potassium indium iodide (KInI4) (space group I222) | r²SCAN | volume 48.9 Å³/atom
intermetallic Th5Pt2In4 (space group Pbam) | PBEsol | volume 25.7 Å³/atom
AcI3 (space group Cmcm) | r2SCAN+D4 | volume 41.6 Å³/atom
strontium calcium manganese germanide (SrCaMn2Ge2) (space group P4mm) | r²SCAN | volume 22.8 Å³/atom
sodium rhodium germanide (NaRh6Ge4) (space group P-6m2) | PBEsol | volume 15.1 Å³/atom
iron gallium oxide (FeGa3O6) (space group Cm) | r²SCAN | volume 10.8 Å³/atom
zirconium manganese silicide (ZrMnSi) (space group P-62m) | r²SCAN | volume 16.3 Å³/atom
(CNCl)2(C2Cl4) (space group C2/m) | r2SCAN+D4 | volume 25.1 Å³/atom
erbium magnesium fluoride (ErMgF5) (space group P2_1/m) | r²SCAN | volume 14.5 Å³/atom
MgMn6In2Ga2Sn2 (space group P6/mmm) | r²SCAN | volume 18.3 Å³/atom
Cu2BeGeSe4 (space group I-42m) | r²SCAN | volume 20.3 Å³/atom
lithium indium fluoride (LiInF4) (space group P3) | r²SCAN | volume 12.3 Å³/atom; vs observed: LiInF4 (Pbcn): volume 11.54 Å³/atom (diffraction)